Compound, Symmetry, Case, experiment, Theory, Remark, Result
Ba₂TiSnO₆, "P4/mmm, No. 123", -, -, DFT (r2SCAN), doubtful, hole effective mass (harmonic mean over directions) 1.163 mₑ
AlB2-type zirconium diboride, -, -2.4% biaxial strain parallel to (0001), unstrained ZrB2 (P6/mmm): volume = 10.18 Å³/atom (diffraction), AM05, -, cell volume per atom 9.7 Å³ per atom
Ga₃Al₃N₄As₂, "Pmm2, No. 25", "ε = +2% along [010], all other strain components zero", -, MS2, -, N(E) within ~0.4 eV of EF 0.094 states/eV per atom
Ge₃Si₃N₈, "C2, No. 5", lattice parameters set to Zr₃Si₃N₈ values, -, GLLB-SC, doubtful, hole effective mass (harmonic mean over directions) 1.582 mₑ
wurtzite MgO, P63mc, -1% biaxial strain in the (10-10) plane, -, rigid-ion Morse (force field), -, frequency of the lowest Γ-point optical mode (negative values denote imaginary frequencies) 160.5 cm-1
Ba3FeIr2O9, P63/mmc, -, -, PBE+U, -, a-axis length 5.781 Å; c 14.32 Å
FeCo₃B₄, "Cm, No. 8", -, -, DFT (PBEsol), -, N(E) within ~0.2 eV of EF 0.472 states/eV per atom; spin polarization around the Fermi energy -12.63 %; highest spin magnetic moment among all atomic sites 0.509 μB
NbW₂, "I4/mmm, No. 139", -, -, DFT (PBE), -, cell volume per atom 16.7 Å³ per atom
manganese telluride (MnTe), "R3̄m, No. 166", -, "MnTe (NiAs type, P63/mmc): ordered moment = 5 μB (for Mn)", DFT (PBEsol), -, highest spin magnetic moment among all atomic sites 3.998 μB
AlB₃N₂P₂, "P3m1, No. 156", -2.4% biaxial strain parallel to (0001), -, r2SCAN+D3(BJ), -, N(E) within ~0.2 eV of EF 0.160 states/eV per atom; avg. in-plane stress (+ = tension) -16.06 GPa
ScZnInO₄, "R3m, No. 160", applied [0001]–[112̄0] shear of +4.5%, -, DFT (LDA), -, strain energy Es 4.159 meV atom⁻¹; shear stress component 2.408 GPa
Nb3RuN4, P3m1, "+1.5% biaxial strain in the (0001) plane, other dimensions held", -, DFT (PBEsol), -, N(E) within ~0.2 eV of EF 0.454 states/eV per atom; strain energy Es 9.526 meV atom⁻¹; avg. in-plane stress (+ = tension) 9.583 GPa
Ta₂NbN₃, "Pmc2₁, No. 26", +1.5% biaxial strain parallel to (100), -, DFT (PBE), -, maximum distance from N to its first-shell neighbors 2.204 Å; εzz (z normal to the (100) plane) -0.641 %
AuAsF₄, "Cmmm, No. 65", -, -, DFT (r2SCAN), -, theoretical Eg^dir 1.315 eV
titanium dioxide-II, -, +1% axial strain in the [001] direction, unstrained TiO2 (P42/mnm): volume = 10.41 Å³/atom (diffraction), DFT (r2SCAN), -, cell volume per atom 10.3 Å³ per atom
LiRuGa2, Fm-3m, -, volume = 14.03 Å³/atom (diffraction), PET-OMAD-S (machine-learned potential), -, cell volume per atom 13.4 Å³ per atom
HfZrTi₂O₈, "Pm, No. 6", +1.5% axial strain in the [010] direction, -, DFT (PBEsol), -, electron effective mass m* 1.28 mₑ
PdSe2, Pa-3, -, PdSe2 (Pbca): volume = 21.20 Å³/atom (diffraction), r2SCAN+rVV10, -, cell volume per atom 20.0 Å³ per atom
Ga2Te3, Cc, -, "Ga2Te3 (sphalerite, F-43m): band gap = 1.35 eV (298 K)", HSE06@PBE, doubtful, theoretical electronic band gap 1.35 eV
Mg₃Cd₄SeTe₆, "Cm, No. 8", -, -, DFT (PBEsol), -, theoretical Eg^dir 1.203 eV
InGaAs₂, "P3m1, No. 156", -1.6% biaxial strain parallel to (0001), -, DFT (PBEsol), -, frequency of the lowest Γ-point optical mode (negative values denote imaginary frequencies) 34.07 cm-1
monoclinic ZrO2, P21/c, +1.5% biaxial strain in the (001) plane, -, DFT (PBE), -, strain energy Es 5.678 meV atom⁻¹; avg. in-plane stress (+ = tension) 5.219 GPa
wurtzite AlN, P63mc, -2.4% biaxial strain in the (0001) plane, unstrained AlN (P63mc): volume = 10.43 Å³/atom (diffraction), DFT (LDA), -, cell volume per atom 9.9 Å³ per atom
CdCu₅O₆, "P3m1, No. 156", -, -, MACE-MPA-0 (machine-learned potential), without LO-TO splitting, highest Γ-point phonon frequency 488 cm-1